DFT (r2SCAN) predicts that LuPt2Si (Pnma) has an average volume per atom of 16.8 A^3/atom. DFT (r2SCAN) gives FeNi4Al3 (Im-3m) a ΔHf of -0.51 eV atom⁻¹. hybrid DFT (HSE06) gives Li2MgZnAs2 (I-42d, no. 122) a calculated band gap of 1.77 eV. DFT-PBE predicts that Na2ZnGeO4 (Pc, no. 7) has an average volume per atom of 13.8 A^3/atom. Measurements on it find a volume of 13.26 Å³/atom (diffraction). DFT (r2SCAN) predicts that Cs3AuSn2Sb2 (Cmm2, no. 35) has a crystal density of 4.42 g/cm³, a decomposition energy (negative if stable) of 174 meV per atom and a cohesive energy of 2.46 eV atom⁻¹. r2SCAN+U gives Li2CoO3 (C2/m) a crystal density of 4.09 g/cm³ and a DOS at the Fermi level of 0.071 per eV per atom. DFT (r2SCAN) predicts that Lu4Bi3 (I-43d, no. 220) has a maximum local moment m_max of 0.34 Bohr magnetons, a net magnetization of 0.17 T, an absolute value of the spin polarization at EF of 11 % and a lowest energy among non-FM spin configurations, referenced to FM of 27 meV per magnetic atom. DFT (r2SCAN) predicts that Re6BeB2 (I4/mcm, no. 140) has a crystal density of 18.16 g/cm³, a decomposition energy (negative if stable) of 22 meV per atom, a cohesive energy of 7.09 eV atom⁻¹ and a DOS at the Fermi level of 0.42 per eV per atom. r2SCAN+rVV10 predicts that Al3O4F (P-1, no. 2) has an average volume per atom of 8.9 A^3/atom. DFT (r2SCAN) predicts that Li2Mn3CuAs3 (Pmmn, no. 59) has an average volume per atom of 17.4 A^3/atom. r2SCAN+rVV10 gives CdAs2O6 (cadmium metaarsenate) (P-31m, no. 162) a bulk modulus B0 of 158 GPa. r2SCAN+rVV10 gives RbMg2Mn2As3 (P4mm, no. 99) a crystal density of 4.06 g/cm³, a decomposition energy (negative if stable) of 24 meV per atom and a cohesive energy of 3.23 eV atom⁻¹.